First-principles data

r2SCAN meta-GGA predicts that α-gallium oxide hydroxide has a formation energy of -1.72 eV per atom. In experiments on it, the formation enthalpy is -705.1 kJ/mol (powder, from solubility measurements and heat-capacity entropy).
r2SCAN meta-GGA gives SrCoO3 (space group Cmcm) a volume of 10.9 Å³ per atom. Experimentally, SrCoO3 (Pm-3m) has a volume of 11.23 Å³/atom (diffraction).
r2SCAN meta-GGA predicts that the (100) surface of Na3W2N5 (space group I41, #80) (remark: may be polar) has a surface energy of 1.12 J/m².
r2SCAN meta-GGA gives Ga8Sb7N (space group F-43m) a magnetic moment of 0.00 μB per atom.
r2SCAN meta-GGA gives the (20-1) surface of La2IrGe2 (space group C2/m, #12) a work function of 2.28 eV.
r2SCAN+rVV10 predicts that Zn2SiTe4 (space group I-4, #82) has a magnetic moment of 0.00 μB per atom.
r2SCAN+rVV10 predicts that the (150) surface of Sb5Se (space group Imm2, #44) has a surface energy of 0.38 J/m².
r2SCAN meta-GGA predicts that the (010) surface of SnIrSe (space group Pbca, #61) has a surface energy of 1.22 J/m².
HSE06 hybrid DFT predicts that Pb15NiS48 (space group P1, #1) has a calculated band gap of 1.11 eV.
r2SCAN+rVV10 predicts that Ba2CaP2 (space group Ibam) has a formation energy of -1.28 eV per atom.
r2SCAN+rVV10 predicts that CaLa2In3 (space group P-3m1, #164) has a magnetic moment of 0.00 μB per atom.
r2SCAN meta-GGA predicts that PbGe3Se4 (space group Pm, #6) has a density of 5.96 g/cm³, an energy above competing phases of 55 meV/atom and a cohesive energy of 3.37 eV/atom.
HSE06 hybrid DFT gives ordered Ga0.875Al0.125P (space group F-43m, #216) a formation energy of -0.55 eV per atom.
r2SCAN meta-GGA gives the (001) surface of TiCd (space group P4/nmm, #129) an adsorption energy of whole H2O in r2SCAN of -0.28 eV.
r2SCAN+rVV10 gives CdGa2SnAs4 (space group I-42m) a density of 5.54 g/cm³, an energy above competing phases of 24 meV/atom and a cohesive energy of 3.17 eV/atom.
r2SCAN meta-GGA gives BaMg2O3 (space group Cmc21, #36) (spin-paired calculation) a calculated band gap of 4.16 eV.
r2SCAN meta-GGA gives Y8N7 (space group Fm-3m, #225) a magnetic moment of 0.00 μB per atom.
HSE06 hybrid DFT predicts that ReCu3Si8P12 (space group P1, #1) has a calculated band gap of 0.30 eV.
r2SCAN+rVV10 predicts that Zn16Te4Se12Cl (space group R3m, #160) (spin-paired calculation) has a density of 5.36 g/cm³, a cohesive energy of 2.80 eV/atom and a states at Fermi level of 0.255 per eV per atom.
evGW0 from r2SCAN gives cubic aluminium arsenide a least direct gap by evGW0 of 3.34 eV. When it is measured, the smallest direct gap is 3.03 eV (zinc blende, 300 K).
r2SCAN+rVV10 predicts that ScBC (space group P63/mmc) has a volume of 8.9 Å³ per atom.
DFT-LDA predicts that Sr8HgBi5 (space group I-4) has a formation energy of -0.92 eV per atom.
r2SCAN+rVV10 predicts that Tb32MgPo31 (space group Pm-3m, #221) has a density of 9.60 g/cm³, an energy above competing phases of 66 meV/atom and a states at Fermi level of 0.56 per eV per atom.
r2SCAN meta-GGA gives thallium bismuth disulfide (TlBiS2) (space group R-3m, #166) a density of 7.26 g/cm³, an energy above competing phases of -19 meV/atom and a cohesive energy of 3.06 eV/atom.